| Crystal | Symmetry | Case | Functional | Remark | Result | observed |
|---|---|---|---|---|---|---|
| cubic BiAlO3 | - | - | DFT (PBEsol) | - | cell volume per atom 10.6 Å³/atom | - |
| SrNiBr6 | R-3 | - | DFT (PBEsol) | doubtful: two programs disagree under PBEsol | νH 0.421; polycrystalline P-wave velocity 2.782 km s⁻¹; polycrystalline transverse sound velocity 1.027 km s⁻¹; elastic Debye temperature θD 114.7 K | - |
| AlPdLa | C2/m, #12 | - | MACE-MPA-0 (machine-learned potential) | - | bulk modulus B0 57 GPa | - |
| Ni3Co3Fe | R3m, #160 | - | BEEF-vdW | - | D(E) averaged from about 0.2 eV below to about 0.2 eV above EF 1.173 states/eV per atom; spin polarization near the Fermi level -73.32 %; largest on-site spin moment 2.462 Bohr magnetons | - |
| HfRb4S4 | I-42m, #121 | 2 GPa | PET-OMat-S (machine-learned potential) | - | cell volume per atom 37.3 Å³/atom | - |
| Ba4CdO5 | I4/m | on the lattice of Ba4SrO5 | B3LYP+SOC | - | computed bandgap 3.60 eV | - |
| La2Mg2Sb2O | I4/mmm, #139 | - | r2SCAN+D3(BJ)-ATM | - | D(E) averaged from about 0.2 eV below to about 0.2 eV above EF 0.544 states/eV per atom | - |
| CdB2O4 | I4/m | - | DFT-LDA | - | hole effective mass mh* harmonically averaged over directions 1.574 m_0 | - |
| C22H24S2 | P-1, #2 | 1 GPa | PET-OMat-S+D3(BJ) (machine-learned potential) | - | cell volume per atom 8.5 Å³/atom | C22H24S2 (P-1) at ambient pressure: volume 9.79 Å³/atom (300 K, diffraction) |
| Ir4Mg2SrSi4 | I-42m, #121 | uniaxial strain ε = -2% along [100] | DFT (PBEsol) | - | cell volume per atom 17.6 Å³/atom | - |
| LaNiO2 | P4/mmm | at 5 GPa | OFR2 | - | D(E) averaged from about 0.2 eV below to about 0.2 eV above EF 0.256 states/eV per atom; average band velocity magnitude at EF 4.298 10⁵ m/s; spin polarization near the Fermi level -15.03 %; largest on-site spin moment 0.638 Bohr magnetons | - |
| RhMn4La2B4 | Fmmm, #69 | - | DFT (PBEsol) | - | computed bandgap 0.00 eV | - |